| Compound | Symmetry | System | Method | Result | experiment |
|---|---|---|---|---|---|
| La2RuCuZn4 | Amm2 | - | DFT-PBEsol | lowest optical phonon frequency at Γ (imaginary shown as negative) 70.11 cm⁻¹; λep 0.637; electronic mean free path at room temperature 3.039 nm | - |
| TaPd2In | P4/mmm | - | MACE-MPA-0 (machine-learned potential) | formation energy per atom -0.37 eV/atom | - |
| Pb3SrNb2O9 | P-3m1 | same cell size and shape as Ba3SrNb2O9 | SevenNet-0+D3(BJ) (machine-learned potential) | lowest optical phonon frequency at Γ (imaginary shown as negative) -165.0 cm⁻¹ | - |
| KAg2PS4 | I-42m | - | SevenNet-l3i5 (machine-learned potential) | atomic volume 23.5 Å³ per atom | volume = 22.56 Å³/atom (diffraction) |